Compound; Symmetry; System; experimental value; Functional; Computed direct band gap [eV]
KRbSe5(010) slab; Cm, monoclinic; 16.8 Å film; -; HISS; 2.043
ZnP2 (zinc diphosphide); Pna21, orthorhombic; -; ZnP2 (P41212): smallest direct gap 2.46 eV (optical spectra); r2SCAN+D3(BJ); 2.016